First-principles data

rVV10 run on Zr₃S₅Te (P31m) finished: computed minimum direct energy gap = 1.003 eV
PBEsol run on InGaAl3P5 (Imm2), (100) surface, 7.8 Å film finished: computed minimum direct energy gap = 1.577 eV
HSE06 run on SrTe3 (P-421m), (100) surface, 15.5 Å film finished: computed minimum direct energy gap = 1.555 eV
HSE03 run on MgPb2S2Se (P3m1), (11-20) surface, 4.1 Å film finished: computed minimum direct energy gap = 3.080 eV
HSE06 run on GeSi₂(100) surface (I4₁/amd), H-capped slab of thickness 7.8 Å finished: computed minimum direct energy gap = 1.813 eV
PBEsol+U run on double perovskite La₂ZnTiO₆ finished: computed minimum direct energy gap = 3.387 eV; vs measured: band gap = 3.9 eV (powder, diffuse reflectance)
HSE06 run on ordered InP₀.₂₅As₀.₅Sb₀.₂₅ (I4̄2m) finished: computed minimum direct energy gap = 0.475 eV, harmonic mean of the directional hole effective masses = 0.080 m₀
HSEsol run on Rb₂CaCl₂I₂(100) surface (I4/mmm), 5.3 Å thick film finished: computed minimum direct energy gap = 4.993 eV